DFT results

crystal & space group & case & theory & remark & result & experimental value \\
\hline
Ga2SeS & - & freestanding sheet & DFT (PBE) & - & electron effective mass m* 0.19 m_e & - \\
bcc Mo & - & - & WC & - & V/N 15 Å³ per atom & volume 15.57 Å³/atom (diffraction) \\
PbSiGe2 & P-4m2 & - & DFT (PBE) & - & mean density of states in a window of roughly ±0.2 eV centred on EF 0.085 states/eV per atom & - \\
rock-salt SnSe & Fm-3m & (110) plane strained biaxially by -1.2% & rSCAN & - & V/N 27 Å³ per atom & unstrained SnSe (Fm-3m): volume 27.27 Å³/atom (diffraction) \\
hafnium vanadium nitride (HfVN2) & P4/mmm & nonmagnetic calculation & DFT (PBE) & doubtful: it includes the strain energy of another functional's geometry & total energy referenced to the ferromagnetically initialised calculation 43.70 meV per V atom & - \\
Ni-Co-Sn compound Ni2CoSn & F-43m & - & DFT (PBE) & not the ground state & total magnetic moment per atom 0.3 μB/atom & - \\
Ta3Si4As2 & C222 & - & DFT (PBEsol) & - & V/N 15 Å³ per atom & - \\
B2CO & P3m1 & - & MACE-MPA-0 (machine-learned potential) & doubtful: it includes the strain energy of another functional's geometry & E_form -0.8 eV atom⁻¹ & - \\
hafnium platinum sulfide (HfPtS4) & P2/m & (100) plane strained biaxially by +0.75% & PBE+D3(BJ) & - & electron effective mass m* 0.43 m_e & - \\
palladium platinum nickel silicide (PdPtNi2Si4) & Pm & - & LDA+SOC & - & mean density of states in a window of roughly ±0.2 eV centred on EF 0.270 states/eV per atom & - \\
magnesium iodide (MgI2) & R-3m & (0001) plane strained biaxially by +3%, remaining dimensions unchanged & PBEsol+D3(BJ) & - & softest optical mode frequency at q = 0 (negative if unstable) 67.10 cm⁻¹ & - \\
rhombohedral KNbO3 & R3m & - & rSCAN & - & electron effective mass m* 0.77 m_e & - \\
Cs2SnBr4Cl2 & I4/mmm & - & MACE-MPA-0 (machine-learned potential) & without LO-TO splitting & maximum zone-center phonon frequency (no LO-TO splitting) 275 cm⁻¹ & - \\
HfSi2O6 & C222 & - & DFT (PBEsol) & - & E_form -3.0 eV atom⁻¹ & - \\
SiO2 & Ima2 & (100) plane strained biaxially by +1.5% & HSE06@PBE & - & calculated electronic band gap 7.4 eV & unstrained SiO2 (phase not stated): band gap 9.0 eV (300 K) \\
cubic BP & - & - & rVV10 & - & vL (polycrystal) 11.33 km s⁻¹; transverse acoustic velocity vT in polycrystalline form 7.442 km s⁻¹; Debye temperature derived from elastic moduli 1061 K & Debye temperature 985 K \\